Simulation summary

compound, space group, system, method, remark, result, measured
orthorhombic TiZrN2O, #42, -, r2SCAN meta-GGA, -, low-frequency dielectric constant 23.7, -
TiTa7, P4/mmm, -, DFT (PBEsol), -, lowest Γ-point phonon frequency excluding acoustic modes (imaginary reported as negative) 80.70 cm⁻¹, -
monoclinic NiV, #11, +1.6% uniaxial strain along [010], HSE12s, -, computed VBM–CBM gap 0.00 eV, -
orthorhombic MoV2O8, #35, -, HSE12, -, computed VBM–CBM gap 2.64 eV, -
monoclinic AlInLi2SeS3, #8, -, HSE06 hybrid DFT, -, computed VBM–CBM gap 2.99 eV, -
monoclinic GeSnS2, #12, -, SOGGA11, -, average volume per atom 20.7 Å³/atom, -
cubic PtVHf2, #225, -, HSE06 hybrid DFT, -, computed VBM–CBM gap 0.00 eV, -
tetragonal Ga2CuTi, #123, -, DFT (PBEsol), -, elastic tensor component C13 92.26 GPa; elastic tensor component C33 215.3 GPa; elastic tensor component C44 87.64 GPa; unscreened plasma energy averaged over polarisation directions 4.610 eV; Drude ħω_p (ab-plane component) 4.306 eV; Drude plasma energy ħω_p along the c axis 5.163 eV, -
tetragonal Pt5Cr, #123, -, DFT (PBEsol), without LO-TO splitting, highest-frequency Γ mode without LO–TO splitting 274 cm⁻¹, -
In3Se2S2, C2/m, -, SG4, -, formation enthalpy -0.50 eV/atom, -
tetragonal AgMg2BaGe, #107, -, BLYP, -, average DOS within approximately ±0.2 eV of the Fermi level 0.446 states/eV per atom, -
orthorhombic BSeCl, #38, -, HSE06+D3, -, average volume per atom 26.3 Å³/atom, -
tetragonal Mg5S3Te2, #119, -, MACE-MPA-0 (machine-learned potential), without LO-TO splitting, highest-frequency Γ mode without LO–TO splitting 349 cm⁻¹, -
rhombohedral In3ScBN5, #160, -, HSE06 hybrid DFT, without LO-TO splitting, highest-frequency Γ mode without LO–TO splitting 1195 cm⁻¹, -
hexagonal Sc2Ge, #194, -, SevenNet-l3i5 (machine-learned potential), without LO-TO splitting, highest-frequency Γ mode without LO–TO splitting 219 cm⁻¹, -
rhombohedral AuRb2F, #166, -, GAM, -, "elastic tensor component C13 12.31 GPa; elastic tensor component C33 28.77 GPa; elastic tensor component C44 11.28 GPa; ν_VRH 0.301; speed of sound (longitudinal, polycrystalline) 2.307 km/s; polycrystalline transverse sound velocity 1.230 km/s", -
PNO, I212121, "-3% biaxial strain in the (010) plane, other dimensions held", HSE06 hybrid DFT, -, computed VBM–CBM gap 6.52 eV, -
rhombohedral Cd2Li2PAs, #160, -, SevenNet-l3i5 (machine-learned potential), -, average volume per atom 20.3 Å³/atom, -
rhombohedral PtIr, #166, -, r2SCAN meta-GGA, -, phonon-limited basal-plane resistivity at room temperature 9.415 μΩ-cm; c-axis electron-phonon resistivity at room temperature 7.791 μΩ-cm; electron-phonon coupling constant λ 0.504; mean free path of electrons at room temperature 5.423 nm, -
4H-SnS2, #186, +3.38% shear strain between [1-100] and [0001], HSE06+D3(BJ), -, computed minimum direct band gap 2.405 eV, "unstrained SnS2 (CdI2 type, P-3m1): smallest direct gap 2.88 eV (single crystal, forbidden direct transitions, optical absorption)"
Fe3Ge, Fm-3m, +1% biaxial strain in the (110) plane, WC, -, magnetization M 1.41 μB/atom, unstrained Fe3Ge (Fm-3m): saturation moment per atom 1.323 μB (saturation magnetisation)
orthorhombic ZnSr2O3, #71, -, DFT (PBEsol), doubtful: two programs disagree under PBEsol, conduction-band effective mass 0.61 m_0, -
monoclinic Zn2CdMgBa2Se6, #12, -, PET-OMat-S (machine-learned potential), -, average volume per atom 27.1 Å³/atom, -
tetragonal HgAg2GeS4, #82, -, r2SCAN meta-GGA, -, density 5.520 g/cm³; ⟨dNN⟩ 2.357 Å; lattice parameter along the a axis 5.804 Å; lattice parameter c 11.03 Å; ⟨d⟩ from the S site to its 4 NNs 2.479 Å, HgAg2GeS4 (orthorhombic): density 5.629 g/cm³ (X-ray density)
Ta3S2, I4/mmm, on the lattice of V3S2, HSE06+D3(BJ), "doubtful: a control may not isolate what it is meant to, or may not be quite as described; without LO-TO splitting", highest-frequency Γ mode without LO–TO splitting 483 cm⁻¹, -
trigonal Zn2AgAu2La, #164, on the lattice of SrAu2AgZn2, DFT (PBEsol), -, phonon-limited basal-plane resistivity at room temperature 28.00 μΩ-cm; c-axis electron-phonon resistivity at room temperature 77.64 μΩ-cm; electron-phonon coupling constant λ 0.997; mean free path of electrons at room temperature 4.107 nm, -
CrB-type TiB, -, -, DFT (PBEsol), -, formation enthalpy -0.88 eV/atom, "TiB (Pnma): formation enthalpy -160 kJ/mol, or -0.829 eV/atom (298 K)"
LiAgAl2Te4, I-4, -, DFT (PBEsol), -, computed minimum direct band gap 1.801 eV, -
monoclinic Al2CaBa2As4, #12, -, DFT-LDA, -, formation enthalpy -1.00 eV/atom, -
trigonal In2AgNi, #164, -, HSE06 hybrid DFT, -, average volume per atom 20.2 Å³/atom, -
orthorhombic Zr4SiGe3Te2Se2, #42, -, DFT (PBEsol), -, polycrystalline transverse sound velocity 3.011 km/s; elastic-constant Debye temperature TD 366.4 K, -
hexagonal BeO, #176, at 6 GPa, HSE06+BSE, -, lowest direct exciton binding energy 0.817 eV; lowest bright exciton energy 7.706 eV; real part of the complex refractive index at 589 nm with excitonic effects 1.683, "BeO (hexagonal, P63mc) at ambient pressure: refractive index 1.719 (293 K); BeO (wurtzite, P63mc) at ambient pressure: exciton binding energy 175 meV"